At the PET-OMat-S (machine-learned potential) level, Ag2GeSeTe2 (space group Cmc2_1, #36) shows a volume of 30.3 Å³/atom.

According to PBEsol, In2Al3P2Sb3 (space group R3m, #160) (under 2 GPa) has a lowest optical phonon at the zone centre (negative if imaginary) of 26.55 cm⁻¹.

At the MACE-MPA-0 (machine-learned potential) level, Sr2MgBN3 (space group P4/mmm, #123) shows an energy of formation of -0.80 eV/atom.

At the MACE-MPA-0 (machine-learned potential) level, TiPd2Zn (space group I4/mmm, #139) shows a shear modulus (Hill average) of 52.12 GPa, a Young's modulus (Hill average) of 139.1 GPa, an elastic constant C11 of 182.0 GPa, an elastic constant C12 of 113.1 GPa, an elastic constant C13 of 121.6 GPa and an elastic constant C33 of 182.8 GPa.

According to LDA, CdI2-type HfSe2 (shear strain of +1.5% between the [1-100] and [0001] directions) (remark: without LO-TO splitting) has a top optical phonon of 220 cm-1.

At the PBEsol level, Zr4ZnSn (space group I422) shows an energy of formation of -0.34 eV/atom.

According to PBEsol, MgCdGa4O8 (space group F-43m, #216) has a shear modulus (Hill average) of 64.83 GPa, a Young's modulus (Hill average) of 172.9 GPa, an elastic constant C11 of 222.7 GPa, an elastic constant C12 of 148.7 GPa and an elastic constant C44 of 94.40 GPa.

At the PBEsol level, Hg2Zn3Se2Te3 (space group R3m, #160) (in the Cd2Zn3Se2Te3 lattice) shows a theoretical band gap of 0.00 eV.

At the r²SCAN level, Au5Pd (space group P4/mmm, #123) shows a density of states within about 0.2 eV of the Fermi level of 0.304 states/eV per atom.

At the DD-r2SCANH level, open-framework Si (Si24) (space group Cmcm) (-1.6% uniaxial strain along [010]) shows a theoretical band gap of 0.99 eV. In experiments on unstrained Si (Cmcm), the band gap is 1.29 eV (powder, optical absorption edge).

According to MACE-MPA-0 (machine-learned potential), TaMo3Ru4Au4 (space group Imm2, #44) has a volume of 16.0 Å³/atom.

At the r²SCAN level, B5Al3P5As3 (space group P3m1, #156) shows an energy of formation of -0.21 eV/atom.

At the r2SCAN+SOC level, BaNiSn3 (space group I4mm, #107) shows a volume of 25.6 Å³/atom.

According to r²SCAN, InLiSn (space group F-43m, #216) has a density of states within about 0.2 eV of the Fermi level of 0.415 states/eV per atom, a mean Fermi velocity of 11.42 10⁵ m/s, a Drude plasma energy (mean over directions) of 8.011 eV and a resistivity times mean free path, ρλ (mean over directions) of 9.388 10⁻¹⁶ Ω m².

At the AM05 level, ZnMoN2 (space group P63/mmc) (remark: doubtful: the gap is so narrow that the bands may be inverted) shows a mean electron mass of 0.49 m_e.

At the LDA level, GaAsS3Se (space group P1, #1) shows a mean electron mass of 0.59 m_e.

At the LDA level, Hf2ScN (space group P63/mmc) (+2.4% uniaxial strain along [11-20]) shows a theoretical band gap of 0.00 eV.

According to BEEF-vdW, SrIn2Se4 (space group I422) (remark: without LO-TO splitting) has a top optical phonon of 227 cm-1.

According to r²SCAN, BeO (space group F-43m) has a static permittivity of 6.9. Measurements on BeO (P63mc) find a static permittivity of 6.6 (microwave).

At the PBEsol level, BeTe (space group F-43m, #216) (remark: without LO-TO splitting) shows a top optical phonon of 472 cm-1. When BeTe (F-43m) is measured, the highest zone-centre phonon is 461 cm⁻¹ (film, Raman scattering).

At the PET-OMat-S+D3(BJ) (machine-learned potential) level, ordered In0.75Al0.25As (space group P-43m, #215) shows a mean lattice thermal conductivity at 300 K of 15.22 W/(m K) and a mean lattice thermal conductivity at 300 K with a single isotope of each element of 15.24 W/(m K).

At the r²SCAN level, Na2SrSnBr6 (space group R3, #146) (in the Na2CaSnBr6 lattice) shows a mean distance to the nearest neighbour of 2.893 Å and a mean distance from the Sr site to its 6 nearest neighbours of 3.038 Å.

According to PET-OMat-S (machine-learned potential), BaScSb (space group P4/nmm, #129) has a shear modulus (Hill average) of 14.62 GPa, a Young's modulus (Hill average) of 36.98 GPa, an elastic constant C11 of 55.90 GPa, an elastic constant C12 of 27.70 GPa, an elastic constant C13 of 16.12 GPa and an elastic constant C33 of 26.82 GPa.

According to r²SCAN, Y2Rh3Cu (space group R-3m, #166) has a resistivity from phonons at 300 K (in the basal plane) of 29.73 μΩ cm, a resistivity from phonons at 300 K (along c) of 28.05 μΩ cm, an electron-phonon coupling constant λ of 0.396 and an electrons' mean free path at 300 K of 4.436 nm.